Calculated properties

Al2 As3 Ga1 (space group P63mc), point defect P_{As} (next to 4 Al), substituted fraction x = 1/24
functional: r2SCAN
lattice parameter a: 3.997 angstrom
unit cell dimension c: 19.73 angstrom
doped-site bond distance d_avg, averaged over the 4 nearest neighbours: 2.401 angstrom
relative variation of the volume per atom: -0.456 %

Mg2CdZn2Te5 (space group I-4m2), (100) surface, 6.7 Å film
functional: r2SCAN
electron affinity (EA): 3.49 eV

ordered In0.5Ga0.5As0.375Sb0.625 (space group Cm)
functional: r2SCAN+D3(BJ)-ATM
formation enthalpy: -0.25 eV per atom

Nb14 Rh1 Ta1 (space group P4/mmm), neutral point defect Rh_{Nb} (site 5 of 5), 32-atom supercell
functional: r2SCAN
mean radial shift ⟨Δr⟩ of the defect's first neighbours (negative if inward): -0.018 angstrom
greatest distance moved by any host atom: 0.049 angstrom

O6 Sc1 Sr2 Ta1 (space group C2/m), point defect Mo_{Ta}, substituted fraction x = 1/4
functional: DD-r2SCANH
remark: doubtful
computed widest gap in the density of states around EF: 2.816 eV

Pd8Zn2Sb (space group C2/m), (110) surface, 11.6 Å film
functional: PBEsol
density of electronic states g(E) within roughly 0.2 eV on either side of the Fermi level: 0.515 states/eV per atom

AlVO4 (aluminium vanadate) (space group P2/c), point defect Mg_{Al}, substituted fraction x = 1/4
functional: PBEsol
computed electronic gap between occupied and empty levels: 0.028 eV

reidite (ZrSiO4) (space group I41/a)
functional: r2SCAN
elastic stiffness constant C44: 100.4 GPa
polycrystalline Poisson's ratio ν (Hill average): 0.297
longitudinal acoustic velocity (polycrystalline average): 8.848 km/s
shear sound speed (polycrystalline): 4.758 km/s
Debye temperature (elastic): 737.4 K
measured: ZrSiO4 (I41/amd): Debye temperature 718 K (single crystal, from elastic constants, mean sound speed from measured single-crystal elastic constants); ZrSiO4 (zircon, I41/amd): Poisson's ratio 0.25 (298 K); ZrSiO4 (zircon, metamict): longitudinal speed of sound 8.308 km/s (single crystal, 298 K, metamict (radiation-damaged), Hill average from single-crystal elastic constants, ultrasonic pulse), transverse speed of sound 4.479 km/s (single crystal, 298 K, metamict (radiation-damaged), Hill average from single-crystal elastic constants, ultrasonic pulse)

Ac2 H4 S2 Sr1 (space group I4/mmm)
functional: PET-MAD-S 1.6+D3(BJ) (machine-learned potential)
formation enthalpy: -1.43 eV per atom

KNbO3 (space group Amm2), Cs substituting for K, 25% Cs
functional: TPSS
computed widest gap in the density of states around EF: 2.643 eV
computed electronic gap between occupied and empty levels: 2.643 eV

CaTiIr2Ge (space group I-4m2), neutral Ir vacancy, 25-atom cell, from the pure elements
functional: PBEsol
E_form: 2.22 eV

SrSc2In3 (space group P4/mmm)
functional: HSE06
remark: doubtful: it includes the strain energy of another functional's geometry
formation enthalpy: -0.46 eV per atom

Ti2TaIr (space group P4/mmm), (110) surface, 6.5 Å film
functional: PBEsol
density of electronic states g(E) within roughly 0.2 eV on either side of the Fermi level: 1.426 states/eV per atom

CuAlSeTe (space group Cc), Cl substituting for Te, 1 in 8
functional: r2SCAN
remark: doubtful
substitution energy E_sub: 0.99 eV

TlGeVCl6 (space group P312), neutral O interstitial, 27-atom cell, from the pure elements
functional: r2SCAN
E_form: 0.06 eV

Ga5 Pt1 Rh4 (space group P4/mmm), (101) face, d_slab = 8.6 Å
functional: PBEsol
E_vac − EF: 4.21 eV

Ba1 Zn2 (space group Imma), (110) face, d_slab = 4.2 Å
functional: AM05
density of electronic states g(E) within roughly 0.2 eV on either side of the Fermi level: 0.540 states/eV per atom

Ga4PSb3 (space group R3m), In substituting for Ga (site 1 of 4), 1 in 16
functional: r2SCAN+D3(BJ)-ATM
density of electronic states g(E) within roughly 0.4 eV on either side of the Fermi level: 0.045 states/eV per atom

Ir1 Rh8 (space group I4/mmm)
functional: LDA
density of electronic states g(E) within roughly 0.2 eV on either side of the Fermi level: 1.230 states/eV per atom

CaCuO2 (space group P4/mmm), neutral O interstitial, 32-atom cell, from the pure elements
functional: r2SCAN+D4
E_form: 0.85 eV

ordered In0.5Al0.5P (space group Pm), point defect Se_{P} (site 1 of 6), substituted fraction x = 1/12
functional: vdW-DF3-opt1
substitution energy E_sub: 0.41 eV

Cu1 Sr1 Zn3 (space group C2/c), point defect Na_{Sr}, substituted fraction x = 1/6
functional: PBEsol
substitution energy E_sub: 1.29 eV

Ac1 Mg1 O6 Re1 (space group P312), (11-20) face, d_slab = 10.5 Å
functional: PBEsol
ionization energy: 6.33 eV

Al1 Ti3 V2 (space group Cmmm)
functional: PBEsol
remark: doubtful: the cell and its end members may not have kept one structure
mixing enthalpy with respect to Cmmm V5Al and Cmmm Ti5Al: 57.14 meV atom⁻¹

Ba4 O3 S1 (space group P-43m)
functional: PBEsol
shear sound speed (polycrystalline): 1.095 km/s
Debye temperature (elastic): 121.1 K

Al1 Ir1 V6 (space group Pm-3), neutral point defect Vac_{Ir}, 32-atom supercell
functional: PBEsol
density of electronic states g(E) within roughly 0.4 eV on either side of the Fermi level: 1.101 states/eV per atom

Mg1 N2 Zr1 (space group Pnma), point defect Cu_{Mg}, substituted fraction x = 1/8
functional: HSEsol
remark: doubtful
computed widest gap in the density of states around EF: 1.836 eV

Fe2 Ni5 (space group C2/c), (110) face, d_slab = 8.0 Å
functional: LDA
E_vac − EF: 4.67 eV

F7 Sr1 Ta1 (space group P21/m), (010) face, d_slab = 3.6 Å
functional: r2SCAN
electron affinity (EA): 2.57 eV

Cd1 Ga2 Se2 Te2 (space group P1)
functional: r2SCAN
formation enthalpy: -0.60 eV per atom

MoAs (molybdenum monoarsenide) (space group P-6m2), (11-20) face, d_slab = 6.6 Å
functional: LDA
density of electronic states g(E) within roughly 0.2 eV on either side of the Fermi level: 0.924 states/eV per atom

Hf1 S6 V1 Zr1 (space group R3)
functional: PBEsol
density of electronic states g(E) within roughly 0.2 eV on either side of the Fermi level: 0.527 states/eV per atom
spin polarisation in the vicinity of the Fermi level: 96.76 %
maximum site-projected spin moment: 1.292 μ_B